Computed values

With r2SCAN, we obtain for the neutral point defect $\mathrm{V_{C}}$ (next to 1 Nb and 3 Si) in NbSiC$_2$ (R3m) (pure-element reservoirs, 28-atom supercell) a formation enthalpy of 1.73 eV.

With SevenNet-0 (machine-learned potential), we obtain for InAg$_3$O$_2$ (Pmma) (remark: doubtful: it relaxed to a cell whose proportions differ from the given one's by over 8%) a formation energy of -0.25 eV atom⁻¹.

With r2SCAN, we obtain for a (001)-oriented film of HfZrSi$_2$ (≈12-Å-thick layer, indices in the ordered crystal's lattice basis) a work function φ of 3.11 eV.

Calculations on the (001) surface of CaI2 (Pnnm) (9.1 Å film) with PBEsol yield a calculated electronic band gap of 3.81 eV. In the lab, bulk CaI2 (P-3m1) shows a band gap of 6.0 eV.

With r2SCAN, we obtain for silicon diselenide (I$\bar{4}$2d) (remark: doubtful: it includes the strain energy of another functional's geometry) a formation energy of -0.50 eV atom⁻¹. Experiment gives SiSe2 (Ibam) a formation enthalpy of -180 kJ/mol (298 K, thermochemical tables).

Calculations on the Al$_2$PSb(11$\bar{2}$0) surface (R3m) (8.3 Å thick film) with PBE yield an electron affinity (EA) of 4.17 eV.

With PET-MAD-S 1.6 (machine-learned potential), we obtain for a neutral Si vacancy (site 3 of 4) in Si4Ge3Sn (Pmm2) (32-atom cell, from the pure elements) a formation enthalpy of 3.20 eV.

With PET-MAD-S 1.6 (machine-learned potential), we obtain for YLuN2 (P4/mmm) a volume per atom of 14.0 Å³/atom.

With r2SCAN, we obtain for the CuAl2-type iron distannide(101) surface (6.1 Å thick film) (remark: not the ground state) a mean density of states in a window of roughly ±0.2 eV centred on E$_F$ of 0.575 states/eV per atom, a spin polarisation near the Fermi level of -15.77 % and a max. atomic spin moment m$_s$ of 2.658 μ_B.

Calculations on the lutetium sulfide(0001) surface (R$\bar{3}$c) (9.0 Å thick film) with AM05 yield an electron affinity (EA) of 4.42 eV.

With HSE06, we obtain for ScAlN$_2$ (P3m1) a calculated direct gap E$_g$,dir of 4.493 eV.

Calculations on the point defect $\mathrm{P_{C}}$ (site 6 of 6) in HfSiC$_2$ (P3m1) (P doping level: 5.56%) with PBE yield a lattice parameter a of 3.348 Å, a lattice constant c of 16.96 Å, a ⟨d⟩ from the doped site to its 4 NNs of 2.373 Å and an atomic volume change ΔΩ/Ω$_0$ of 3.023 %.

Calculations on the Al$_2$NP(11$\bar{2}$0) surface (P3m1) (6.9 Å thick film) with LAK (remark: doubtful: it includes the strain energy of another functional's geometry) yield a surface energy γ of 0.43 J/m².

With r2SCAN, we obtain for the point defect $\mathrm{Ga_{Si}}$ (next to 4 Ge) in Ge$_3$Si$_2$C (P3m1) (1 in every 8 substituted) a substitutional energy of 0.13 eV.

Calculations on the neutral point defect $\mathrm{V_{Ga}}$ in GaBP$_2$ (R3m) (biaxially strained by +1% in the (0001) plane ({111} in cubic notation), cell of 28 atoms) with PBE (remark: doubtful) yield a net spin magnetisation per cell of 0.242 μ_B and a max. atomic spin moment m$_s$ of 0.033 μ_B.

With optB88-vdW, we obtain for the neutral point defect $\mathrm{V_{As}}$ in LiBeAs (P4/nmm) (pure-element reservoirs, 48-atom supercell) (remark: doubtful: it includes the strain energy of another functional's geometry) a formation enthalpy of 3.56 eV.

Calculations on the InGa$_5$P$_3$As$_3$(10$\bar{1}$0) surface (P31m) (18.1 Å thick film) with r2SCAN (remark: doubtful: it includes the strain energy of another functional's geometry) yield a surface energy γ of 0.62 J/m².

Calculations on the point defect $\mathrm{Ni_{Pt}}$ in Mo$_6$IrPt (Pm$\bar{3}$) (1 in every 4 substituted) with r2SCAN (remark: doubtful: the average over energy may be far from the value at the Fermi level itself, and can even change the other way) yield a mean density of states in a window of roughly ±0.4 eV centred on E$_F$ of 1.032 states/eV per atom.

With r2SCAN, we obtain for the neutral point defect $\mathrm{Ti_{Hf}}$ (site 3 of 4) in Hf$_4$TiC$_2$N$_3$ (Cm) (pure-element reservoirs, 30-atom supercell) a formation enthalpy of 0.25 eV.

Calculations on Y$_4$P$_2$S$_3$ (P$\bar{6}$m2) with PBE (remark: doubtful: the k-points may have missed a band edge, or a crossing of bands) yield a calculated energy gap between occupied and unoccupied states of 0.113 eV.

With SevenNet-0+D3(BJ) (machine-learned potential), we obtain for natroxalate (NaCO₂) a volume per atom of 11.8 Å³/atom. In the lab, it shows a volume of 11.92 Å³/atom (295 K, diffraction).

Calculations on a neutral Sr interstitial in SrCu2Sb2 (P4/nmm) (30-atom cell, from the pure elements) with PBE (remark: doubtful: it includes the strain energy of another functional's geometry) yield a formation enthalpy of 3.84 eV.

With PBEsol, we obtain for the (100) surface of W2Ga5 (P4/mbm) (9.1 Å film) a mean density of states in a window of roughly ±0.2 eV centred on E$_F$ of 0.493 states/eV per atom.

With PBE, we obtain for the 2H-copper gallium oxide(11$\bar{2}$0) surface (P6$_3$/mmc) (4.5 Å thick film) an electron affinity (EA) of 4.23 eV.

Calculations on the (111) surface of W (Im-3m) (16.4 Å film) with EAM (force field) yield a surface energy γ of 3.33 J/m². Experiment gives W (Im-3m) a mean surface energy of 2.9 J/m² (crystal-vapour).

Calculations on Ga$_4$P$_2$AsSb (Cm) with PBEsol yield a lattice parameter a of 13.25 Å, a unit cell dimension b of 4.000 Å, a lattice constant c of 6.938 Å, a density of 4.928 g/cm3, a mean nearest-neighbor separation of 2.399 Å and a conventional unit-cell parameter β of 100.0 °.

Calculations on BaSrNF (R3m) with SevenNet-l3i5 (machine-learned potential) yield a stiffness matrix element C44 of 21.69 GPa, a Hill-averaged Poisson ratio of 0.247, a longitudinal acoustic velocity (polycrystalline average) of 3.965 km/s, an isotropic aggregate V$_S$ of 2.298 km/s and an elastic Debye temperature θ$_D$ of 272.9 K.

With PBE+SOC, we obtain for InGa$_5$P$_3$Sb$_2$As (Pm) a hole effective mass (harmonic mean over directions) of 0.084 m_e.

With PBE, we obtain for Fe$_3$NiO$_4$ (Pm$\bar{3}$m) a formation energy of -0.79 eV atom⁻¹.

With LDA, we obtain for HfSi$_2$N$_4$ (I$\bar{4}$2d) a calculated electronic band gap of 2.85 eV.

With PBE, we obtain for the neutral point defect $\mathrm{V_{Ge}}$ (site 1 of 4) in Ge$_2$SiN$_4$ (Pm) (cell size N$_{atoms}$ = 42) a calculated maximum gap around the Fermi energy of 2.071 eV and a calculated energy gap between occupied and unoccupied states of 0.068 eV.

Calculations on the point defect $\mathrm{Mg_{Cd}}$ in hcp cadmium (+2% biaxial strain in the (0001) plane, 1/36 doping) with PBEsol (remark: doubtful) yield a mean density of states in a window of roughly ±0.4 eV centred on E$_F$ of 0.330 states/eV per atom.